DFT results

orthorhombic zinc orthostannate (Zn$_{2}$SnO$_{4}$) (Imma, orthorhombic) was studied in DFT-r2SCAN, where its frequency of the lowest Γ-point optical mode (negative values denote imaginary frequencies) equals 92.20 cm⁻¹.
Within PET-MAD-S 1.6 (machine-learned potential), cubic Mg$_{4}$LaY (F$\bar{4}$3m, cubic) ((110) plane strained biaxially by -3%) is found to have a volume of 26 Å3/atom.
Within r²SCAN-L, trigonal AlB$_{5}$N$_{6}$ (P3m1, trigonal) (at a pressure of 10 GPa) is found to have a volume of 6 Å3/atom.
cubic boron arsenide was studied in DFT-r2SCAN (remark: without LO-TO splitting), where its ω$_{max}$(Γ) equals 697 cm⁻¹. Experiment gives BAs (F-43m) a highest zone-centre phonon of 698 cm⁻¹ (zinc blende, single crystal, 294 K, Raman spectroscopy).
Within LDA+U, trigonal SrCoO$_{6}$I (P312, trigonal) is found to have a frequency of the lowest Γ-point optical mode (negative values denote imaginary frequencies) of 133.9 cm⁻¹.
cubic SrGeBr$_{6}$ (Fm$\bar{3}$m, cubic) was studied in BEEF-vdW, where its isotropic Poisson ratio (VRH) equals 0.358.
Cu2HgSnTe4 (I-42m) was studied in DFT-HSE06, where its computed E$_{gap}$ equals 0.4 eV.
Within DFT-HSE06, orthorhombic CuInSSe (I2$_{1}$2$_{1}$2$_{1}$, orthorhombic) (-1.5% [001] uniaxial strain) is found to have a computed E$_{gap}$ of 1.0 eV. In experiments on unstrained CuInSSe (alloy, I-42d), the band gap is 1.2 eV.
Within r²SCAN+D3(BJ), orthorhombic CaAuAgSiGe (C222$_{1}$, orthorhombic) is found to have an E$_{form}$ of -0.4 eV per atom.
Within DFT-r2SCAN, LaRh2In2B (P4/mmm) is found to have a theoretical density of 8.554 g/cm3, a mean nearest-neighbor separation of 2.493 angstrom, a unit-cell parameter a of 4.254 angstrom, a lattice constant c of 6.278 angstrom and a ⟨d⟩ from the Rh site to its 2 NNs of 2.127 angstrom.
VO3 (P6322) was studied in PBEsol+SOC (remark: doubtful: the run may have ended in a false, metastable or unconverged electronic or spin state), where its net spin moment equals 0.0 μB per atom.
Within PET-OMat-S (machine-learned potential), monoclinic Ca$_{2}$In$_{3}$GaTe$_{8}$ (Pm, monoclinic) ((010) plane strained biaxially by +2.4%) is found to have a frequency of the lowest Γ-point optical mode (negative values denote imaginary frequencies) of 18.61 cm⁻¹.
K4Na3LiS2Se2 (Fmm2) was studied in DFT-r2SCAN, where its volume equals 26 Å3/atom.
Within DFT (LDA), Ta2Sn (P63/mmc) is found to have an E$_{form}$ of 0.1 eV per atom.
Within PET-MAD-S 1.6 (machine-learned potential), tetragonal AlBN$_{2}$ (P$\bar{4}$m2, tetragonal) is found to have an E$_{form}$ of -1.1 eV per atom.
Within MACE-MPA-0 (machine-learned potential), orthorhombic Hf$_{3}$Ti$_{2}$In (Cmmm, orthorhombic) is found to have a frequency of the lowest Γ-point optical mode (negative values denote imaginary frequencies) of 77.35 cm⁻¹.
Within DFT-PBEsol, monoclinic RbTlPdF$_{3}$Br (Pm, monoclinic) is found to have a volume of 22 Å3/atom.
Within DFT (LDA), Ba2CN2Br2 (C2/m) is found to have an electron effective mass m* of 0.42 m_0.
Within DFT-r2SCAN, rhombohedral SrPdZn$_{2}$ (R3m, rhombohedral) is found to have an E$_{form}$ of -0.5 eV per atom.
Within DFT-PBEsol, tetragonal LaY$_{2}$Sn (P4mm, tetragonal) is found to have a frequency of the lowest Γ-point optical mode (negative values denote imaginary frequencies) of 85.73 cm⁻¹, a phonon-limited in-plane resistivity ρ$_{ab}$ at room temperature of 88.90 μΩ cm, a phonon-induced electrical resistivity in the c direction at room temperature of 71.86 μΩ cm, an electron-phonon coupling constant λ of 0.680 and an electron MFP at room temperature of 2.237 nm.
Within DFT-PBEsol, tetragonal LiHf$_{2}$Ti (P4/mmm, tetragonal) is found to have an E$_{form}$ of 0.2 eV per atom.
trigonal NaTlCu$_{2}$Te$_{2}$ (P$\bar{3}$m1, trigonal) was studied in PET-OMAD-S (machine-learned potential) (remark: without LO-TO splitting), where its ω$_{max}$(Γ) equals 197 cm⁻¹.
Within PET-MAD-S 1.6 (machine-learned potential), orthorhombic CdZnSe$_{2}$ (Pmn2$_{1}$, orthorhombic) is found to have a volume of 26 Å3/atom.
tetragonal calcium thioaluminate (CaAl$_{2}$S$_{4}$) (I422, tetragonal) was studied in RPA@r²SCAN, where its E$_{form}$ equals -1.7 eV per atom.
Within optB88-vdW, Sc2Sb2S3Te3 (R-3m) is found to have a density of states N(E) averaged over approximately E$_{F}$ ± 0.2 eV of 0.307 states/eV per atom.
hexagonal AuCuGa$_{2}$O$_{4}$ (P$\bar{6}$m2, hexagonal) (at the lattice parameters of AgCuGa$_{2}$O$_{4}$) was studied in DFT-HSE06, where its frequency of the lowest Γ-point optical mode (negative values denote imaginary frequencies) equals 51.93 cm⁻¹.
trigonal Sc$_{2}$Si (P$\bar{3}$m1, trigonal) was studied in r²SCAN+D3(BJ), where its theoretical density equals 2.673 g/cm3, its mean nearest-neighbor separation equals 2.634 angstrom, its unit-cell parameter a equals 3.753 angstrom, its lattice constant c equals 6.009 angstrom and its ⟨d⟩ from the Si site to its 6 NNs equals 2.634 angstrom.
Within DFT-r2SCAN, tetragonal strontium hafnate ((110) plane strained biaxially by -1.5%) is found to have an E$_{strain}$ of 7.975 meV per atom and an average in-plane stress (tensile positive) of -6.392 GPa.
orthorhombic HfZr$_{4}$ (Immm, orthorhombic) ((010) plane strained biaxially by -1%) was studied in DFT-r2SCAN, where its unit-cell parameter a equals 3.102 angstrom, its cell length b equals 5.109 angstrom, its lattice constant c equals 14.26 angstrom, its theoretical density equals 7.984 g/cm3, its mean nearest-neighbor separation equals 2.943 angstrom and its d$_{min}$(Zr–first shell) equals 2.867 angstrom.
rhombohedral Zn$_{5}$S$_{2}$Se$_{2}$Te (R3m, rhombohedral) ((10$\bar{1}$0) plane strained biaxially by +3%) was studied in MACE-MPA-0 (machine-learned potential), where its frequency of the lowest Γ-point optical mode (negative values denote imaginary frequencies) equals 33.75 cm⁻¹.
Within DFT (LDA), tetragonal HfCuSiP (P4/nmm, tetragonal) is found to have an E$_{form}$ of -0.8 eV per atom.
hexagonal Mg$_{2}$HgO$_{3}$ (P$\bar{6}$m2, hexagonal) was studied in M11, where its computed direct band gap equals 5.930 eV.